{"compound": "NbRhAl2", "system": "(110)-oriented slab, film thickness ~8 Å, plane indexed on the ordered lattice, Co replacing the outermost Al atoms", "method": "HSE06 hybrid DFT", "magnetic moment per atom [Bohr magnetons per atom]": 0.33}
{"compound": "MoFe4", "space_group": "I4/mmm", "method": "WC", "magnetic moment per atom [Bohr magnetons per atom]": 1.76}
{"compound": "Fe2Ge", "system": "(10-10)-oriented slab, about 11 Å thick, with nickel in place of the outermost iron", "method": "HSE06 hybrid DFT", "magnetic moment per atom [Bohr magnetons per atom]": 1.57}
{"compound": "TiMnSb", "space_group": "P6_3/mmc, No. 194", "system": "(11-20) surface plane, 9.0-Å-thick slab", "method": "DFT (PBEsol)", "remark": "doubtful", "magnetic moment per atom [Bohr magnetons per atom]": 0.69}
{"compound": "CoNiCu3", "system": "(11-20)-oriented slab, about 7 Å thick, with iridium in place of the outermost cobalt", "method": "DFT (PBEsol)", "magnetic moment per atom [Bohr magnetons per atom]": 0.31}
{"compound": "Fe3CoPt4", "space_group": "P4/mmm, No. 123", "method": "HSE06 hybrid DFT", "magnetic moment per atom [Bohr magnetons per atom]": 1.68}
{"compound": "MnPdTe4", "system": "(010)-oriented slab, ~8 Å thick ({11-20} of the parent hexagonal lattice), outermost Mn replaced by Ni", "method": "HSE12s", "magnetic moment per atom [Bohr magnetons per atom]": 0.26}
{"compound": "CaFeNiAs2", "space_group": "I-4m2, No. 119", "method": "PBEsol+SOC", "remark": "not the ground state", "magnetic moment per atom [Bohr magnetons per atom]": 0.37, "observed": "CaFeNiAs2 (alloy, I4/mmm): saturation moment per atom 0.04 μB (1.8 K, SQUID magnetization isotherm)"}
{"compound": "VPtS4", "space_group": "C2/m, No. 12", "system": "isolated sheet, number of layers: 2", "method": "v2-sregTM", "magnetic moment per atom [Bohr magnetons per atom]": 0.17}
{"compound": "Fe8Si", "space_group": "I4/mmm, No. 139", "system": "(110) surface plane, 10.3-Å-thick slab", "method": "vdW-DF-cx", "magnetic moment per atom [Bohr magnetons per atom]": 2.01}
{"compound": "iron(II) selenate (FeSeO4)", "space_group": "Pmn2_1, No. 31", "system": "(100) surface plane, 11.9-Å-thick slab", "method": "BEEF-vdW", "remark": "not the ground state", "magnetic moment per atom [Bohr magnetons per atom]": 0.67}
{"compound": "Ti5NbMo4Co2", "space_group": "I4/mmm, No. 139", "method": "r2SCAN meta-GGA", "magnetic moment per atom [Bohr magnetons per atom]": 0.06}
{"compound": "WCo2Ni", "system": "(100) film, about 9 Å thick ({110} on the underlying tetragonal axes), with Fe for the outermost Co", "method": "r2SCAN meta-GGA", "magnetic moment per atom [Bohr magnetons per atom]": 0.69}
{"compound": "FePd2Cu", "space_group": "I4/mmm", "system": "(100) surface, 3.9 Å film", "method": "DFT (PBEsol)", "magnetic moment per atom [Bohr magnetons per atom]": 0.97}
{"compound": "NaBa2RuO6", "space_group": "Fm-3m, No. 225", "method": "DFT (PBEsol)", "magnetic moment per atom [Bohr magnetons per atom]": 0.04}
{"compound": "Pd4Ni", "system": "(001)-oriented slab, ~9 Å slab cut parallel to {100} of the cubic parent structure, with Li occupying the outermost Pd sites", "method": "SCAN+rVV10", "magnetic moment per atom [Bohr magnetons per atom]": 0.23}